{"compound": "tetragonal RbPaS3", "space_group": "I4/mcm, tetragonal", "method": "HSEsol", "calculated band gap [eV]": 2.19}
{"compound": "Ag2HgZnCl4", "space_group": "I-42m", "method": "DD-r2SCANH with spin-orbit coupling", "calculated band gap [eV]": 3.53}
{"compound": "CrMo2O6", "space_group": "P21/c", "method": "r2SCAN+U", "calculated band gap [eV]": 0.78}
{"compound": "orthorhombic Gd2SnO5", "space_group": "Pbam, orthorhombic", "method": "r2SCAN+rVV10", "calculated band gap [eV]": 3.07}
{"compound": "orthorhombic SiTeS", "space_group": "I212121, orthorhombic", "method": "HSE06 hybrid DFT", "calculated band gap [eV]": 1.82}
{"compound": "monoclinic LiPaUO6", "space_group": "C2/m, monoclinic", "method": "r2SCAN meta-GGA", "calculated band gap [eV]": 2.06}
{"compound": "triclinic ScGa3O6", "space_group": "P-1, triclinic", "method": "r2SCAN meta-GGA", "calculated band gap [eV]": 3.63}
{"compound": "tetragonal MgGeBi2", "space_group": "P-4m2, tetragonal", "method": "r2SCAN+rVV10", "calculated band gap [eV]": 0.00}
{"compound": "monoclinic CaLaScHfO6", "space_group": "P21, monoclinic", "method": "HSE06 hybrid DFT", "calculated band gap [eV]": 6.10}
{"compound": "monoclinic LiVO3", "space_group": "C2/c, monoclinic", "method": "HSE06 hybrid DFT", "calculated band gap [eV]": 4.65, "measured": "band gap = 3.1 eV (powder, 295 K, diffuse reflectance)"}
{"compound": "monoclinic CuPtMo2S6", "space_group": "C2/m, monoclinic", "method": "r2SCAN+rVV10", "calculated band gap [eV]": 0.00}
{"compound": "tetragonal SiS2", "system": "NM calculation", "method": "r2SCAN meta-GGA", "calculated band gap [eV]": 3.53}
{"compound": "orthorhombic CrFeGe", "space_group": "Pmmn, orthorhombic", "method": "r2SCAN meta-GGA", "calculated band gap [eV]": 0.00}
{"compound": "triclinic LuFe2CrO6", "space_group": "P1, triclinic", "method": "r2SCAN+U", "calculated band gap [eV]": 0.55}
{"compound": "triclinic TlNiInI6", "space_group": "P-1, triclinic", "method": "r2SCAN+U", "calculated band gap [eV]": 1.74}
{"compound": "monoclinic Cr2ZrSe5", "space_group": "C2/m, monoclinic", "method": "r2SCAN+rVV10", "calculated band gap [eV]": 0.34}